| Compound | Space group | System | experiment | Functional | Remark | Result |
|---|---|---|---|---|---|---|
| diamond-cubic germanium | - | - | highest zone-centre phonon 300.7 cm⁻¹ (diamond, single crystal, 298 K, Raman scattering) | DFT-PBEsol | without LO-TO splitting | highest Γ-point phonon frequency 286 1/cm |
| NaTl-type ZnLi | Fd$\bar{3}$m | - | - | DFT-PBEsol | - | density of states within about 0.4 eV of the Fermi energy 0.304 states/eV per atom; orientationally averaged unscreened plasma frequency 7.919 eV; orientationally averaged ρλ figure of merit 8.403 10⁻¹⁶ Ω m² |
| cubic Bi$_{3}$Sr | Pm$\bar{3}$m | - | - | DFT-PBEsol | doubtful | density of states within about 0.2 eV of the Fermi energy 0.483 states/eV per atom; Fermi-surface average of v$_{F}$ 9.202 10⁵ m/s |
| trigonal Al$_{2}$GaP$_{2}$As | P3m1 | +1% biaxial strain in the (0001) plane | - | DFT-PBEsol | - | computed min. direct gap 1.402 eV |
| NbMo2CN2 | P-6m2 | - | - | PET-OMat-S (machine-learned potential) | - | K$_{0}$ 341 GPa |
| perovskite KMgF3 | Pm-3m | - | - | r2SCAN+D3(BJ) | - | formation energy from the elements -3.61 eV/atom |
| rhombohedral TaNaN$_{2}$ | R$\bar{3}$m | - | - | DFT-PBEsol | - | CBM effective mass 0.60 m_e |
| trigonal AlCuNi | P3m1 | - | - | DFT (r2SCAN) | without LO-TO splitting | highest Γ-point phonon frequency 350 1/cm |
| wurtzite ZnO | P63mc | -1.5% biaxial strain in the (0001) plane | unstrained ZnO (P63mc): volume 11.90 Å³/atom (293 K, diffraction) | rigid-ion Morse (force field) | - | volume per atom 11.5 Å^3/atom |
| cubic Li$_{8}$ICl$_{7}$ | Fm$\bar{3}$m | - | - | DFT (r2SCAN) | - | mass density 2.497 g/cm³; nearest-neighbor distance averaged over all atoms 2.572 Å; a-axis lattice constant 10.46 Å; average nearest-neighbor distance around Cl (CN = 6) 2.600 Å; average nearest-neighbor distance around I (CN = 6) 2.732 Å |
| cubic titanium(II) hydride | - | -4.5% biaxial strain in the (001) plane | unstrained TiH2 (Fm-3m): volume 7.25 Å³/atom (diffraction) | DFT (LDA) | - | volume per atom 6.7 Å^3/atom |
| NiSi2 | Fm-3m | +4.5% shear strain between [001] and [110] | - | DFT-PBEsol | - | lowest optical phonon frequency at Γ (imaginary shown as negative) 290.4 1/cm; λ$_{ep}$ 0.291; mean free path l$_{e}$ of conduction electrons at 300 K 12.89 nm |